Simulation summary

[HISS] Nb3 S4 Se4 Ti1 (P3m1): net magnetic moment = 0.2 μB/atom
[LDA] Au1 Co1 Ni8 Sn2 (P3m1): net magnetic moment = 0.2 μB/atom
[HSE12s] Fe1 Hf1 Pd6 (P4/mmm), under biaxial strain of -2.4% in the (001) plane, other dimensions fixed: net magnetic moment = 0.6 μB/atom
[r2SCAN-L] VMnFeMg (P42/mmc) (remark: doubtful): net magnetic moment = 0.8 μB/atom
[LDA+U+SOC] Ba2FePbO6 (Fm-3m), at 6 GPa (remark: not the ground state): net magnetic moment = 0.4 μB/atom
[BEEF-vdW] Fe1 Ni1 P1 (P-62m), keeping the FeNiAs lattice: net magnetic moment = 0.8 μB/atom
[PBEsol] cubic perovskite BaFeO3, -2.4% uniaxial deformation along [111]: net magnetic moment = 0.7 μB/atom; vs measured: unstrained BaFeO3 (cubic perovskite, Pm-3m): saturation moment per atom = 0.7 μB (powder, in a saturating field, magnetisation)
[PBEsol+U] Cr1 Cs1 O8 S2 (P-3): net magnetic moment = 0.2 μB/atom; vs measured: saturation moment per atom = 0.25 μB (powder, 1.8 K, magnetisation against field)
[PBEsol] Co2 Fe2 Pd1 (C2/m): net magnetic moment = 1.8 μB/atom
[PBEsol] Ca1 F5 Ti1 (C2/m), keeping the CaCrF5 lattice (remark: doubtful: it relaxed to a cell whose proportions differ from the given one's by over 8%): net magnetic moment = 0.0 μB/atom
[LDA (VWN)] PuSe (Pm-3m): net magnetic moment = 2.9 μB/atom
[r2SCAN] C3 Cr1 Hf1 Ta2 (R3m): net magnetic moment = 0.3 μB/atom